Simulation summary

With PBEsol, we obtain for AuO2P in R-3m a volume of 12.8 Å³ per atom.
Calculations on S4SnV in P2/m with PBE+D3(BJ) yield a volume of 19.5 Å³ per atom.
Calculations on AgNO3 in R-3c with PBE yield a volume of 13.9 Å³ per atom. Measurements on AgNO3 (Pbca) find a volume of 12.97 Å³/atom (diffraction).
With rev-vdW-DF2, we obtain for CGe2Sn3 in P3m1 (-3.6% (0001) biaxial strain) a volume of 22.0 Å³ per atom.
With rigid-ion Morse (force field), we obtain for BaO6SrZr2 in Amm2 (remark: doubtful) a volume of 14.6 Å³ per atom.
Calculations on Cd2Ge2SSeTe2 in Pm with rev-vdW-DF2 yield a volume of 25.2 Å³ per atom.
With SevenNet-l3i5 (machine-learned potential), we obtain for In2PAs in R3m a volume of 28.0 Å³ per atom.
With PBEsol, we obtain for S4Se3Zn7 in R3m (+0.75% (0001) biaxial strain) a volume of 20.8 Å³ per atom.
Calculations on Al6AsN5 in P3m1 with PBE yield a volume of 12.7 Å³ per atom.
With PBE, we obtain for W3MoB8 in P3m1 a volume of 9.2 Å³ per atom.
Calculations on ordered Ti0.5Hf0.5 in P4/mmm with PET-OMAD-S (machine-learned potential) yield a volume of 19.1 Å³ per atom.
Calculations on C2WZr in R-3m with LDA yield a volume of 11.1 Å³ per atom.